Simulation summary

| compound | space group | case | theory | remark | electron work function [eV] | experimental value |
|---|---|---|---|---|---|---|
| C54 TiGe2 | Fddd | (100) surface, 6.2 Å film | PBE | - | 3.82 | - |
| LiIrGa2 | - | (110) film, about 8 Å thick, with Cd for the outermost Li | RPBE | - | 3.98 | - |
| LaFe2Si2 | I4/mmm | (100) surface, 8.1 Å film | PBE | doubtful | 4.11 | - |
| tetragonal intermetallic TaVRu2(110) surface | No. 123 | 6.2 Å thick film | r²SCAN | - | 4.71 | - |
| Al | Fm-3m | (110) surface, 11.4 Å film | r²SCAN | - | 4.17 | work function 4.3 eV (fcc, (110) face, ultraviolet photoemission) |
| TiB | Pnma | (001) surface, 4.5 Å film | PBEsol | - | 3.90 | - |
| CoNi3B2 | Fmm2 | (110) surface, 3.6 Å film | WC | - | 4.50 | - |
| orthorhombic chromium tantalum telluride (CrTaTe4) | No. 31 | two-dimensional crystal, 1-layer slab | LDA | - | 4.96 | - |
| tetragonal cobalt nickel silicide (Co2NiSi6) | No. 139 | (100) face, 5.6 Å thick film | LDA | - | 5.07 | - |
| orthorhombic platinum gallium antimonide (Pt2GaSb) | No. 31 | (100) face, 3.8 Å thick film | PBE | - | 4.29 | - |
| hexagonal magnesium platinum silicide (Mg2PtSi) | No. 194 | (10-10) face, 11.0 Å thick film | PBE | - | 3.63 | - |
| Ge2SiC | Cm | (010) surface, 7.9 Å film | r²SCAN | - | 4.88 | - |
| intermetallic Pt2Ni3Cu | - | (001) slab, thickness ≈ 12 Å, indexed as {101} in the underlying tetragonal cell, Co substituted for the outermost Ni | PBE | - | 5.17 | - |
| orthorhombic ordered W0.5Mo0.5GeSi(010) surface | No. 38 | 9.3 Å thick film | r2SCAN+SOC | - | 4.33 | - |
| ordered In0.5Ga0.5S | - | Ge_Ga center in a sheet, 25% Ge-doped | SCAN | doubtful | 4.98 | - |
| trigonal manganese iron telluride (MnFeTe2) | No. 164 | (10-10) face, 7.0 Å thick film | LDA | - | 4.76 | - |
| rhombohedral ordered Zr0.5Ti0.5N(10-10) surface | No. 166 | 3.6 Å thick film | RPBE | - | 1.81 | - |
| eta2-AlCu(100) surface | No. 12 | 15.9 Å thick film | PBE | - | 4.00 | - |
| LaCuAl3 | - | (100) film, about 8 Å thick | r2SCAN+rVV10 | - | 4.03 | - |
| hexagonal intermetallic NiFe(11-20) surface | No. 187 | 6.2 Å thick film | PBEsol | - | 4.35 | - |
| hcp cadmium(0001) surface | - | 13.2 Å thick film | PBEsol | doubtful: the k-mesh, or the interpolation on it, may be too coarse | 4.00 | Cd (P63/mmc): work function 4.1 eV (value at 0 K) |
| intermetallic Fe3Pt | - | (111) slab, roughly 9 Å in thickness, outermost Fe sites occupied by Ni | PBEsol | - | 4.98 | - |
| VReSi4 | - | (100) film, about 8 Å thick ({001} on the underlying tetragonal axes), with Ge for the outermost Si | PBEsol | - | 4.50 | - |
| orthorhombic ordered FeSe0.5Te0.5(100) surface | No. 59 | 7.8 Å thick film | PBEsol | - | 4.50 | - |
| cubic actinium dihydride(111) surface | No. 225 | 10.1 Å thick film | LDA+SOC | - | 2.70 | - |
| NiAl2 | Immm | (001) surface, 16.0 Å film | LDA | - | 4.08 | - |
| L12 LaPb3 | Pm-3m | (111) surface, 5.7 Å film | revPBE | - | 3.17 | - |
| ruthenium(10-10) surface | - | 4.6 Å thick film | AM05 | - | 4.67 | work function 4.6 eV (single crystal, (10-10) face, recommended from several methods) |
| tetragonal intermetallic PtNiGa2(110) surface | No. 123 | 8.5 Å thick film | PBEsol | - | 4.83 | - |
| palladium diarsenide | - | (001) slab, roughly 9 Å in thickness, outermost As sites occupied by Bi | rVV10 | - | 4.52 | - |
| GeSn2Te6 | - | two-dimensional crystal | r²SCAN | - | 5.28 | - |
| zirconium nitride | - | (10-10) slab, slab thickness of about 8 Å | LDA | - | 4.36 | - |